compound & space group & functional & remark & volume [Å3/atom] & observed \\
\hline
orthorhombic In4Se3 (tetraindium triselenide) & Pnnm & PBE+D3 & - & 28 & - \\
perovskite neodymium scandate & - & LAK & - & 13 & volume 12.91 Å³/atom (diffraction) \\
cubic Laves phase ScAl2 & - & DFT (LDA) & - & 17 & - \\
L21 Ni2TaAl & - & OFR2 & - & 13 & - \\
monoclinic RbAuI3 & C2/m & revPBE+D3 & - & 40 & volume 40.85 Å³/atom (295 K, diffraction) \\
sillenite Bi12TiO20 & - & BLYP & - & 18 & volume 16.09 Å³/atom (293 K, diffraction) \\
alpha-aluminium hydride & - & vdW-DF2 & - & 9 & AlH3 (Pnnm): volume 9.52 Å³/atom (293 K, diffraction) \\
galenobismutite (PbBi2S4) & - & RPBE & it relaxed far from the starting structure & 29 & volume 25.19 Å³/atom (diffraction) \\
orthorhombic CeSi (cerium monosilicide) & Pnma & r²SCAN+rVV10 & - & 24 & volume 24.42 Å³/atom (diffraction) \\
ZnAs2 & P21/c & revPBE+D3 & - & 23 & volume 23.29 Å³/atom (diffraction) \\
SrIn2As2 & P63/mmc & BLYP & - & 31 & - \\
C-type yttrium(III) oxide & - & B3LYP & - & 15 & volume 14.91 Å³/atom (diffraction) \\
monoclinic Cs2ZnGe3S8 & P21/c & revPBE & it relaxed far from the starting structure & 34 & volume 27.55 Å³/atom (293 K, diffraction) \\
rock salt rubidium hydride & Fm-3m & hybrid DFT (HSE06) & - & 27 & volume 27.35 Å³/atom (298 K, diffraction) \\
rock salt niobium(IV) carbide & Fm-3m & DFT (LDA) & - & 11 & volume 11.16 Å³/atom (diffraction) \\
Cs3Bi2Br9 & P-3m1 & vdW-DF3-opt2 & - & 38 & volume 38.79 Å³/atom (diffraction) \\
Ag7AsS6 & P213 & hybrid DFT (HSE06) & - & 21 & volume 20.52 Å³/atom (diffraction) \\
cattierite (cobalt disulfide) & - & DFT-PBE & - & 14 & volume 14.16 Å³/atom (295 K, diffraction) \\
MnP-type iridium monosilicide & - & LAK & - & 14 & volume 13.99 Å³/atom (diffraction) \\
orthorhombic tantalum(V) nitride & - & DFT-PBE & - & 13 & volume 12.82 Å³/atom (diffraction) \\
cubic MnPd & Pm-3m & DFT-PBE & - & 15 & volume 15.63 Å³/atom (diffraction) \\
ilmenite (ferrous titanate) & - & vdW-DF3-opt2 & - & 10 & volume 10.53 Å³/atom (diffraction) \\
Na2Ti2Sb2O & I4/mmm & revPBE+D3 & - & 19 & volume 20.40 Å³/atom (diffraction) \\
zinc blende aluminium phosphide & - & rev-vdW-DF2 & - & 21 & - \\
hexagonal PbTaSe2 & P-6m2 & PBE+D3 & - & 24 & volume 23.96 Å³/atom (diffraction) \\
MgS & F-43m & hybrid DFT (HSE06) & - & 23 & MgS (Fm-3m): volume 17.61 Å³/atom (diffraction) \\
beta1-trinickel silicide & - & DFT (r2SCAN) & - & 10 & - \\
MAX-phase Ti2GeC & - & DFT (r2SCAN) & - & 13 & - \\
orthorhombic NGO & - & r²SCAN+D3 & - & 11 & volume 11.44 Å³/atom (diffraction) \\
spinel CdCr2S4 & Fd-3m & DFT (LDA) & - & 18 & volume 19.05 Å³/atom (diffraction) \\
C15 CePt2 & - & revPBE & - & 20 & - \\
cubic strontium germanate & - & rVV10 & - & 12 & SrGeO3 (C2/c): volume 15.91 Å³/atom (293 K, diffraction) \\